compound	space group	system	measured	theory	remark	result
PdTa4	I4/m, no. 87	under an applied pressure of 7.5 GPa	-	DFT-r2SCAN	-	volume 16.8 Å³ per atom
FeIr3Mn4	I4/mmm, no. 139	-	-	DFT-PBEsol	doubtful	magnetocrystalline anisotropy (positive for an easy axis) 0.189 meV/atom; magnetocrystalline anisotropy per volume (positive for an easy axis) 2.364 MJ/m³
CoNiPdSi6	P3m1, no. 156	-	-	OFR2	-	density of states within about 0.2 eV of the Fermi level 0.192 states/eV per atom
Fe3Pt4Si	I4/mmm, no. 139	-	-	DFT-HSE06	-	magnetic moment 1.37 μB per atom
S3SeTiV	Pm, no. 6	-	-	rVV10	without LO-TO splitting	highest zone-center phonon 353 cm⁻¹
La4O12Ti3	R-3, no. 148	-	-	DFT-PBEsol	-	hole mass (harmonic mean over directions) 1.249 m_e
ScNbInC	P-3m1	-	-	DFT-PBEsol	-	bulk modulus 123 GPa
MnNi5RhTa	Pmmm, no. 47	+0.8% [010] uniaxial strain	-	vdW-DF-C09	-	magnetic moment 0.53 μB per atom
C38H22	P21/c, no. 14	under an applied pressure of 2 GPa	C38H22 (P21/c) at ambient pressure: volume 10.64 Å³/atom (173 K, diffraction)	HSE06+D3	-	volume 9.2 Å³ per atom
ClLa2O4Sm	P4/mmm, no. 123	-	-	HSE12s	-	density of states within about 0.2 eV of the Fermi level 0.527 states/eV per atom; spin polarisation near the Fermi level 100 %; largest spin moment on one atom 4.978 μB
carbon bisulfide (CS2)	Cmce, no. 64	under an applied pressure of 0.5 GPa	-	r2SCAN+rVV10	-	volume 23.7 Å³ per atom
CaCoNiSi2	I-4m2	-	-	RPA@PBEsol	doubtful: it includes the strain energy of another functional's geometry	formation energy -0.51 eV per atom
PbCoS2	P4/nmm	-	-	PET-OMat-S (machine-learned potential)	-	lowest optical phonon at the zone centre (negative if imaginary) -48.63 cm⁻¹
IrSi	P63/mmc	-	-	optB88-vdW	-	theoretical band gap 0.00 eV
CoNiTa	Cmcm, no. 63	-	-	DFT-HSE06	without LO-TO splitting	highest zone-center phonon 328 cm⁻¹
AgAuIn2Ni2	Amm2, no. 38	-	-	MACE-MPA-0 (machine-learned potential)	without LO-TO splitting	highest zone-center phonon 214 cm⁻¹
Cd4Hg2S5Se	P3m1, no. 156	-	-	mBJ	-	theoretical band gap 1.03 eV
Al5Cu6Ta	Cmmm, no. 65	biaxially strained by +0.8% in the (001) plane	-	DFT-r2SCAN	-	longest distance from Ta to its first shell of neighbours 3.108 Å; strain normal to the (001) plane -1.256 %
RbInS2	R-3m	-	-	DFT-r2SCAN	-	elastic constant C13 27.48 GPa; elastic constant C33 87.97 GPa; elastic constant C44 25.26 GPa; Poisson's ratio (Hill average) 0.286; longitudinal speed of sound in a polycrystal 4.324 km/s; transverse speed of sound in a polycrystal 2.368 km/s
CoNi5	C2/m, no. 12	-	-	WC	-	density of states within about 0.2 eV of the Fermi level 1.287 states/eV per atom; spin polarisation near the Fermi level -74.99 %; largest spin moment on one atom 1.736 μB
I6MgNaSc	P312, no. 149	-	-	SevenNet-l3i5+D3(BJ) (machine-learned potential)	-	lowest optical phonon at the zone centre (negative if imaginary) 32.98 cm⁻¹
BrCl3GaNa	Cm, no. 8	-	-	DFT (LDA)	-	theoretical band gap 3.69 eV
graphite (carbon)	P63/mmc, no. 194	[11-20], [0001] shear strain component = +4.5%	-	GFN1-xTB (tight binding)	-	energy relative to the unstrained cell 0.059 meV/atom; shear stress 0.056 GPa
Y4Hf3Si3O18	Cm	on the lattice of Y4Hf3Ti3O18	-	DFT-r2SCAN	-	electron effective mass 1.15 electron masses